Computed values

beta-quartz SiO2
functional: SevenNet-l3i5 (machine-learned potential)
atomic volume: 14.0 A^3/atom
observed: volume = 13.23 Å³/atom (diffraction)

TiMoN in Imma
functional: DFT (PBEsol)
atomic volume: 11.8 A^3/atom

InAlAsSb in R3m
functional: DFT (PBE)
atomic volume: 29.6 A^3/atom

ordered Mg0.5Zn0.5Se in P6_3mc
functional: CHGNet 0.3.0 (machine-learned potential)
atomic volume: 25.5 A^3/atom

YSc4N5 (yttrium scandium nitride) in C2/m
functional: DFT (PBEsol)
atomic volume: 11.8 A^3/atom

LiAgF2 (lithium silver fluoride) in I-42d
functional: DFT (PBE)
atomic volume: 13.8 A^3/atom

ordered InP0.4Sb0.6 in Imm2
functional: PET-MAD-S 1.6 (machine-learned potential)
atomic volume: 30.9 A^3/atom

In4AlGaAs4Sb2 in C2
functional: DFT (PBEsol)
atomic volume: 28.3 A^3/atom

Zn4ZrSnSiGeN8 in P1
functional: PET-MAD-S 1.6+D3(BJ) (machine-learned potential)
atomic volume: 12.0 A^3/atom

Hf2ZrTiO8 (hafnium zirconium titanium oxide) in I-4
functional: DFT (PBEsol)
atomic volume: 10.7 A^3/atom

SrCdSbF in P4/nmm
functional: PET-MAD-S 1.6 (machine-learned potential)
atomic volume: 23.7 A^3/atom

Y4In3Cu intermetallic in Im-3m
functional: DFT (PBEsol)
atomic volume: 24.5 A^3/atom